Simulation summary

DFT-r2SCAN predicts that FeMnY₂O₆ (P2₁/c, #14) has a volume of 11 Å³/atom.

DFT-HSE06 gives Ni₃Ac₂O₉ (I23, #197) a volume of 12 Å³/atom.

DFT-r2SCAN gives Zn₂ScGe₃ (R3̄m, #166) a formation energy of -0.2 eV/atom.

r2SCAN+rVV10 predicts that Hf₃Sr₂S₈ (C2/m, #12) has a net magnetic moment of 0.0 μB/atom.

DFT-r2SCAN predicts that GeNbO₄ (Pc, #7) has a formation energy of -2.3 eV/atom.

DFT-r2SCAN predicts that a (112̄)-oriented surface of Al₄W₂Si (C2/m, #12) has a work function of 4.3 eV.

r2SCAN+U predicts that InFeO₃ (R3m, #160) has a volume of 12 Å³/atom. Experiment gives InFeO3 (P63/mmc) a volume of 11.67 Å³/atom (296 K, diffraction).

DFT-r2SCAN predicts that Ti₃ON₃ (I4̄3m, #217) has a formation energy of -2.1 eV/atom.

r2SCAN+rVV10 gives the (001) surface of Cs9MgAs8Cl7 (P-42m) (remark: perhaps lowered by a distortion) a surface energy of 0.4 J/m2.

DFT-r2SCAN gives Be₂₃Fe₄B₄ (R3̄m, #166) a shear modulus of 149 GPa and a Young's modulus of 344 GPa.

DFT-r2SCAN predicts that Ga₅ScAs (P4/mmm, #123) has a volume of 18 Å³/atom.

DFT-r2SCAN predicts that YBC (Cmcm, #63) has a net magnetic moment of 0.0 μB/atom.

r2SCANh predicts that GaInBaO₄ (I4̄, #82) has a net magnetic moment of 0.0 μB/atom.

r2SCAN+rVV10 gives WSb₂Se₅ (P2₁/c, #14) a density of 6.70 g/cm³, an energy above competing phases of 46 meV/atom and a cohesive energy of 3.80 eV/atom.

r2SCAN+rVV10 predicts that Fe2PdSb6 (P21) has a largest atomic moment of 1.54 μB, a magnetisation of 0.00 T, a size of the spin polarisation at Fermi level of 0.00 % and a lead of parallel spins over the best other order of -43 meV per magnetic atom.

DFT-HSE06 predicts that HfScY₂La₃BaO₁₂ (P1̄, #2) has a theoretical band gap of 6.0 eV.

r2SCAN+rVV10 gives CuInZrTe4 (Pm) a net magnetic moment of 0.0 μB/atom.

DFT-HSE06 predicts that ordered Hg₀.₅Zn₀.₅O (R3̄m, #166) has a theoretical least direct gap of 2.32 eV.

DFT-HSE06 gives Ru₂TiCrSrBa₂KO₁₂ (R3m, #160) a theoretical least direct gap of 1.57 eV.

DFT-r2SCAN gives B3NO6 (P1) a density of 1.91 g/cm³, an energy above competing phases of 56 meV/atom and a cohesive energy of 5.93 eV/atom.

r2SCAN+rVV10 gives HfMnCu₂S₄ (Pc, #7) a density of 5.63 g/cm³ and a cohesive energy of 4.87 eV/atom.

r2SCAN+rVV10 predicts that VZrTe₄ (I4/mmm, #139) has a density of 6.81 g/cm³, an energy above competing phases of 303 meV/atom, a cohesive energy of 3.99 eV/atom and a states at Fermi level of 0.43 per eV per atom.

DFT-r2SCAN predicts that BaGeO2 (P-1) has an energy above competing phases of 91 meV/atom and a cohesive energy of 5.19 eV/atom.

DFT-HSE06 gives NbTa₂O₈ (P1̄, #2) a theoretical least direct gap of 4.35 eV.